- Pr2Dy2Bi2O8BrCl in P4mm, carriers: electrons, per-atom: 0.05: r²SCAN r2SCAN superconducting transition temperature at a doping of 0.05 electrons per atom 2.5 K, T_c (anisotropic, r2SCAN, 0.05 e⁻/atom doping) 7.2 K, r2SCAN electron-phonon coupling constant λ at a doping of 0.05 electrons per atom 0.55, α²F-weighted log-average phonon energy from r2SCAN with 0.05 excess electrons per atom 16.1 meV
- Sm₂Te₃ (samarium(III) telluride) in Pnma: HSE06+D3 (remark: 4f levels left out) computed smallest direct band-gap energy E_g,dir 0.20 eV [lab value: band gap = 0.7 eV]